Calculated properties

Within SCAN+rVV10, cubic aluminum niobate [F$\bar{4}$3m] is found to have an atomic volume of 23 A^3/atom.

tetragonal Na$_2$CsNbO$_4$ [I$\bar{4}$2m] (biaxial ε$_∥$ = -3%, (001) plane) was studied in vdW-DF3-opt2, where its E$_{strain}$ equals 9.553 meV/atom and its average in-plane stress (tensile positive) equals -2.784 GPa.

rhombohedral YTa$_3$Al$_8$ [R3m] was studied in optB88-vdW, where its E$_{form}$ equals -0.2 eV/atom.

Within HSE06, monoclinic CaMgIn$_4$O$_8$ [Pm] is found to have a conduction-band effective mass of 0.30 m₀.

rhombohedral tellurium trioxide [R$\bar{3}$c] (under 4 GPa) was studied in r2SCAN, where its dilatation ΔV/V equals -3.418 %.

cubic NiCuZnAl [F$\bar{4}$3m] (in the unit cell of PdCuZnAl) was studied in r2SCAN+rVV10, where its net spin moment equals 0.0 μB/atom.

Experimentally, Bi2Se2Te (R-3m) has a volume of 29.43 Å³/atom (diffraction). Within PBEsol+D3(BJ), skippenite (Bi$_2$Se$_2$Te) [R$\bar{3}$m] is found to have an atomic volume of 28 A^3/atom.

Within rSCAN, SrSnTe2 [R-3m] is found to have a directionally averaged hole effective mass (harmonic mean) of 0.333 m₀.

monoclinic Mg$_2$ZnCdSe$_4$ [Cm] (biaxial ε$_∥$ = +3%, (010) plane) was studied in LDA, where its atomic volume equals 26 A^3/atom.

Within r2SCAN, InScGe2O7 [C2] (on the lattice of YScGe2O7) is found to have a theoretical minimum direct band gap of 3.398 eV.

monoclinic Sc$_6$BiSbPS$_3$ [C2] was studied in HSE06, where its electronic DOS in a window of about ±0.4 eV centered on the Fermi energy equals 0.336 states/eV per atom.

Within MACE-MPA-0 (machine-learned potential), trigonal Ni$_2$CuAl$_3$ [P$\bar{3}$m1] is found to have a lowest q = 0 optical phonon frequency ν$_{opt}$ (minus sign if imaginary) of 109.5 cm^-1.